Computed values

Task: estimate the PBE+D3(BJ) result for SnPt3S6Se2 (P3m1).
Answer: ΔH_f -0.44 eV per atom

Q: What does PBE+D2 give for InBNP (P-6m2)?
A: The ΔH_f is 0.44 eV per atom.

Q: What does DFT (PBE) give for Zn2SnGeO6 (R3) (remark: doubtful: it includes the strain energy of another functional's geometry)?
A: The ΔH_f is -1.48 eV per atom.

Task: estimate the PET-MAD-S 1.6 (machine-learned potential) result for B5N3As2 (R3m).
Answer: ΔH_f -0.15 eV per atom

Q: What does DFT (PBEsol) give for Hf2Nb3SiCN3 (Imm2)?
A: The ΔH_f is -0.96 eV per atom.

Task: estimate the rev-vdW-DF2 result for GaAlB2Sb4 (Pmm2).
Answer: ΔH_f 0.64 eV per atom

Task: estimate the DFT (PBEsol) result for FePd3Co3Al (P-4m2).
Answer: ΔH_f -0.15 eV per atom

Task: estimate the r2SCAN+rVV10 result for TlIn (Fd-3m) (remark: doubtful: it includes the strain energy of another functional's geometry).
Answer: ΔH_f 0.03 eV per atom

Q: What does r2SCAN meta-GGA give for Pb2BiNbO6 (Amm2)?
A: The ΔH_f is -1.78 eV per atom.

Q: What does DFT-LDA give for Ta2NbN3 (P3m1) (remark: doubtful: it includes the strain energy of another functional's geometry)?
A: The ΔH_f is -1.09 eV per atom.

Task: estimate the DFT (PBEsol) result for Pb2Zn2SSe3 (Pm).
Answer: ΔH_f -0.52 eV per atom

Task: estimate the RPBE result for Cd2BiCl (P-6m2).
Answer: ΔH_f -0.32 eV per atom

Task: estimate the DFT (PBEsol) result for Pt2PbSi (Pmc2_1).
Answer: ΔH_f -0.33 eV per atom

Q: What does DFT-LDA give for Ti3CN2 (C2/c) (remark: doubtful: it includes the strain energy of another functional's geometry)?
A: The ΔH_f is -1.75 eV per atom.

Task: estimate the BLYP result for MnFeNi6 (P4/mmm) (remark: doubtful: it includes the strain energy of another functional's geometry).
Answer: ΔH_f -0.07 eV per atom

Q: What does DFT (PBEsol) give for Cr3MoO12 (I4mm)?
A: The ΔH_f is -1.62 eV per atom.

Task: estimate the r2SCAN+rVV10 result for Ag2CuSn (Pmm2) (remark: doubtful: it includes the strain energy of another functional's geometry).
Answer: ΔH_f 0.07 eV per atom

Task: estimate the DFT (PBE) result for GaSb (I-4m2).
Answer: ΔH_f 0.02 eV per atom
Measurements on GaSb (F-43m) find a formation enthalpy of -41.9 kJ/mol.

Task: estimate the DFT (PBE) result for Ni2GeSi (P2_1/m).
Answer: ΔH_f -0.40 eV per atom

Q: What does PET-OMat-S (machine-learned potential) give for PdNiZn2 (P4/mmm)?
A: The ΔH_f is -0.39 eV per atom.

Q: What does DFT (PBEsol) give for AgAlSeS (I2_12_12_1)?
A: The ΔH_f is -0.66 eV per atom.

Task: estimate the r2SCAN meta-GGA result for MgZn7S6Se2 (P3m1).
Answer: ΔH_f -1.02 eV per atom

Q: What does MACE-MPA-0 (machine-learned potential) give for Sr3Ti2SnO9 (P4/mmm)?
A: The ΔH_f is -2.97 eV per atom.

Q: What does DFT (PBE) give for cubic perovskite PbSnO3?
A: The ΔH_f is -1.33 eV per atom.